Zn2PBr (P3m1) by PBE+D3(BJ) -> V/N 23 Å^3/atom
InGa2Al3As4P2 (P1) by PET-OMAD-S (machine-learned potential) -> V/N 23 Å^3/atom
MgZn2Se3 (Imm2) by r2SCAN meta-GGA -> V/N 24 Å^3/atom
potassium tetrabromopalladate(II) (K2PdBr4) (P4/mmm) by GGA-PBE -> V/N 36 Å^3/atom [measured: volume = 33.79 Å³/atom (diffraction)]